Computed values

1. Zn3Li2Te4 in #215, +1.6% (111) biaxial strain, out-of-plane dimension fixed: GGA-PBEsol calculated smallest valence-to-conduction band gap at the same k-point 1.198 eV
2. 2H-GaAgO2 in #194: HSEsol calculated smallest valence-to-conduction band gap at the same k-point 3.466 eV; vs measured: GaAgO2 (Pna21): band gap = 2.19 eV (powder)
3. AlB3N4 in Imm2, at 1 GPa: GFN1-xTB (tight binding) (remark: doubtful: it relaxed to a cell whose proportions differ from the given one's by over 8%) calculated smallest valence-to-conduction band gap at the same k-point 1.566 eV
4. CaHfO2Se in Amm2, at 10 GPa: GLLB-SC calculated smallest valence-to-conduction band gap at the same k-point 4.868 eV
5. AlKF4 in #119: revPBE calculated smallest valence-to-conduction band gap at the same k-point 6.446 eV
6. PdSeO4 in #15, sheared by +1.2% between the [100] and [010] axes: PBE0@PBE calculated smallest valence-to-conduction band gap at the same k-point 4.047 eV
7. 3C-SiC in F-43m, -1% uniaxial strain along [001]: PBE+D3(BJ) calculated smallest valence-to-conduction band gap at the same k-point 4.532 eV; vs measured: unstrained SiC (cubic, F-43m): smallest direct gap = 6.0 eV (300 K)
8. cubic AlP, uniaxially strained by +1.6% along [110]: GW (G0W0 from PBE) calculated smallest valence-to-conduction band gap at the same k-point 4.000 eV; vs measured: unstrained AlP (F-43m): smallest direct gap = 3.62 eV (experimental value from Madelung's handbook)
9. TiZrHf2O8 in #25: GGA-PBEsol calculated smallest valence-to-conduction band gap at the same k-point 2.325 eV
10. Nb2LiKO6 in #155: HSE06@PBE calculated smallest valence-to-conduction band gap at the same k-point 3.737 eV
11. MoWO6 in #35, uniaxially strained by -3% along [001]: HSE06@PBE calculated smallest valence-to-conduction band gap at the same k-point 3.172 eV
12. BiSbSeTe2, sheet: HSE calculated smallest valence-to-conduction band gap at the same k-point 1.451 eV
13. InAl3P4 in #215: HSE calculated smallest valence-to-conduction band gap at the same k-point 2.446 eV
14. LiGeNO in #29, using the LiSiNO cell parameters: mBJ calculated smallest valence-to-conduction band gap at the same k-point 5.312 eV
15. Pb4SSeTe2 in #12: GGA-PBE calculated smallest valence-to-conduction band gap at the same k-point 0.650 eV
16. Al2BiLaO6 in #123: HSE06@PBE calculated smallest valence-to-conduction band gap at the same k-point 4.610 eV
17. Zn2SSe in #160, uniaxially strained by +2.4% along [0001]: r²SCAN calculated smallest valence-to-conduction band gap at the same k-point 1.953 eV
18. CdMgTe2 in #160: vdW-DF-C09 calculated smallest valence-to-conduction band gap at the same k-point 1.421 eV
19. B2NP in #35, at a pressure of 1.5 GPa: GFN1-xTB (tight binding) calculated smallest valence-to-conduction band gap at the same k-point 1.120 eV
20. pyrochlore Sn2Lu2O7: GGA-PBEsol calculated smallest valence-to-conduction band gap at the same k-point 2.708 eV
21. ScSi2NbO8 in #119: RPBE calculated smallest valence-to-conduction band gap at the same k-point 2.962 eV
22. WMoZn6N8 in #6, +1.5% (010) biaxial strain, out-of-plane dimension fixed: HSE06@PBE calculated smallest valence-to-conduction band gap at the same k-point 3.922 eV
23. 4H-ZnS in P63mc, started as P63mc: GGA-PBEsol calculated smallest valence-to-conduction band gap at the same k-point 1.916 eV; vs measured: band gap = 3.85 eV (4H)
24. Cu2AuCl3 in #36: PBEsol+U calculated smallest valence-to-conduction band gap at the same k-point 0.804 eV
25. PbSrTi2O6 in Amm2: GGA-PBEsol calculated smallest valence-to-conduction band gap at the same k-point 2.473 eV
26. GaInCu2O4 in #187: GGA-PBE calculated smallest valence-to-conduction band gap at the same k-point 0.791 eV
27. wurtzite BeSe in #186, (0001) plane strained biaxially by +3%: GW (G0W0 from PBE) calculated smallest valence-to-conduction band gap at the same k-point 4.820 eV; vs measured: unstrained BeSe (zincblende, F-43m): smallest direct gap = 5.5 eV (direct gap at zone centre)
28. HfAl2SnO6 in #123, at a pressure of 6 GPa: HSE06@PBE calculated smallest valence-to-conduction band gap at the same k-point 3.169 eV
29. AlIn3O6 in #146, uniaxially strained by -2.4% along [0001]: GW (G0W0 from PBE) calculated smallest valence-to-conduction band gap at the same k-point 3.044 eV
30. AlAuBr4 in #65: PBEsol0 calculated smallest valence-to-conduction band gap at the same k-point 1.694 eV
31. WZ GaAs, using the AlAs cell parameters: PBE+D3 calculated smallest valence-to-conduction band gap at the same k-point 0.397 eV; vs measured: unstrained GaAs (F-43m): band gap = 1.42 eV (300 K, bulk)
32. Ge2STe in #8, uniaxially strained by -2.4% along [100]: GGA-PBEsol calculated smallest valence-to-conduction band gap at the same k-point 0.294 eV